* Li3Rh2Sn3 in Pn-3m: r2SCAN density ρ 7.40 g/cm³, decomposition energy (negative if stable) 14 meV/atom, D(E_F) 0.32 per eV per atom
* potassium scandium diphosphate in #14: HSE06 computed minimum direct band gap 7.13 eV
* Pt2In3(10-10) in #164: r2SCAN workfunction 4.3 eV
* β-silver metavanadate in #8: r2SCAN bulk modulus 89 GPa
* CaZn2Sb2 in P-3m1: HSE06 with spin-orbit coupling HSE06 direct–fundamental gap difference including SOC 0.00 eV, HSE06 energy gap without minus with spin-orbit interaction 0.25 eV
* Ba3In2O6(110) in #139: r2SCAN surface energy σ 0.9 J m⁻²
* RbZn4As3 in #123: r2SCAN computed bandgap energy 0.3 eV; vs experiment: band gap = 0.58 eV (polycrystal, Arrhenius fit of intrinsic resistivity above 595 K)
* klockmannite CuSe in P63/mmc: r2SCAN computed bandgap energy 0.0 eV